{"compound": "Heusler ScCu₂Al", "method": "PET-OMat-S (machine-learned potential)", "volume per atom [A^3/atom]": 14.9}
{"compound": "Cs₂KRhH₆", "space_group": "Fm-3m", "method": "hybrid DFT (HSE06)", "volume per atom [A^3/atom]": 17.5}
{"compound": "MgY₂SiO₆", "space_group": "I4/m", "method": "DFT (PBEsol)", "volume per atom [A^3/atom]": 10.1}
{"compound": "RbLi₂ScP₂", "space_group": "P-3m1", "method": "DFT-LDA", "volume per atom [A^3/atom]": 19.5}
{"compound": "gahnite (ZnAl₂O₄)", "system": "(110)-plane biaxial strain: -1%", "method": "PET-MAD-S 1.6 (machine-learned potential)", "volume per atom [A^3/atom]": 9.3, "measured": "unstrained ZnAl2O4 (Fd-3m): volume = 9.44 Å³/atom (diffraction)"}
{"compound": "SrEuPt2Ge6", "space_group": "Amm2", "method": "DFT (r2SCAN)", "volume per atom [A^3/atom]": 20.4}
{"compound": "Al₂B", "space_group": "P-3m1", "method": "hybrid DFT (HSE06)", "volume per atom [A^3/atom]": 12.7}
{"compound": "LaNiPtGa", "space_group": "R3m", "method": "SevenNet-0 (machine-learned potential)", "volume per atom [A^3/atom]": 20.0}
{"compound": "TiAgSn", "space_group": "P63/mmc", "method": "MACE-MPA-0 (machine-learned potential)", "volume per atom [A^3/atom]": 19.2}
{"compound": "wurtzite ZnTe", "space_group": "P6₃mc", "system": "-1.5% uniaxial strain parallel to [11-20]", "method": "DFT-LDA", "volume per atom [A^3/atom]": 26.5, "measured": "unstrained ZnTe (P63mc): volume = 27.59 Å³/atom (diffraction)"}
{"compound": "NbW₄MoC₆", "space_group": "P-6m2", "method": "PET-OMat-S (machine-learned potential)", "volume per atom [A^3/atom]": 10.7}
{"compound": "CaMgZn2Cd", "space_group": "I-4m2", "method": "PET-MAD-S 1.6 (machine-learned potential)", "volume per atom [A^3/atom]": 21.6}
{"compound": "Li2ZnSnS3Se", "space_group": "P1", "method": "PET-MAD-S 1.6 (machine-learned potential)", "volume per atom [A^3/atom]": 22.2}
{"compound": "TiRh₅", "space_group": "Cmmm", "method": "PET-MAD-S 1.6 (machine-learned potential)", "volume per atom [A^3/atom]": 14.0}
{"compound": "TiCoCuAl", "space_group": "Pmmm", "method": "DFT (r2SCAN)", "volume per atom [A^3/atom]": 12.8}
{"compound": "ScSbO₄", "space_group": "P2₁/c", "method": "PET-MAD-S 1.6+D3(BJ) (machine-learned potential)", "volume per atom [A^3/atom]": 11.7}